First-principles data

crystal  space group  theory  result  experiment
Cs2HfF6  P-3m1  r2SCANh  calculated electronic band gap 9.32 eV  -
TiRh  P4/mmm  r2SCAN+D3  longitudinal wave velocity v<sub>l</sub> 5.77 km/s; transverse sound velocity 2.53 km/s; Debye temperature θ<sub>D</sub> 349 K  TiRh (phase not stated): Debye temperature = 383 K (calorimetric)
scheelite-type hafnium germanate  -  r2SCAN, corrected for spin-orbit coupling  calculated electronic band gap 4.99 eV  -
monoclinic tungsten dioxide  P2<sub>1</sub>/c  r2SCAN+D4  μ<sub>spin</sub>(W) 0.00 μ_B  -
9R-barium ruthenate  -  r2SCAN+D3  a-axis length 5.747 angstrom; unit-cell parameter c 21.490 angstrom  a = 5.748, c = 21.578 Å (9-layer polytype, synchrotron X-ray powder diffraction)
monoclinic TaNi<sub>3</sub>  -  HSE06  magnetic moment 0.00 μ_B/atom  -
Ca<sub>3</sub>Ga<sub>3</sub>TaSi<sub>2</sub>O<sub>14</sub> (catangasite)  P321  HSEsol  aggregate shear modulus 39.0 GPa; effective isotropic Young modulus Y 105 GPa; isotropic Poisson's ratio 0.348; c<sub>11</sub> 162 GPa; c<sub>12</sub> 79.4 GPa; c<sub>13</sub> 82.9 GPa  C11 = 156.4 GPa (296 K, at constant electric field), C12 = 75.2 GPa (impedance and pulse-echo), C13 = 70.6 GPa (4.2 K, ultrasonic pulse-echo)
CeB<sub>6</sub> (cerium hexaboride)  Pm-3m  vdW-DF2  μ<sub>spin</sub>(Ce) 0.99 μ_B  ordered moment = 0.7 μB (CaB6 type, for Ce, 1.3 K)
BaMn<sub>2</sub>P<sub>2</sub>  I4/mmm  LDA  c<sub>33</sub> 117 GPa; c<sub>44</sub> 60.7 GPa; c<sub>66</sub> 78.3 GPa  -
rock-salt thulium arsenide  -  PBEsol  formation energy -1.54 eV atom⁻¹  formation enthalpy = -72.8 kcal/mol (NaCl structure)
KCu3S2  C2/m  rVV10  formation energy -0.49 eV atom⁻¹  -
ScOs2  P63/mmc  RPBE  a-axis length 5.240 angstrom; unit-cell parameter c 8.584 angstrom  a = 5.179, c = 8.484 Å (C14)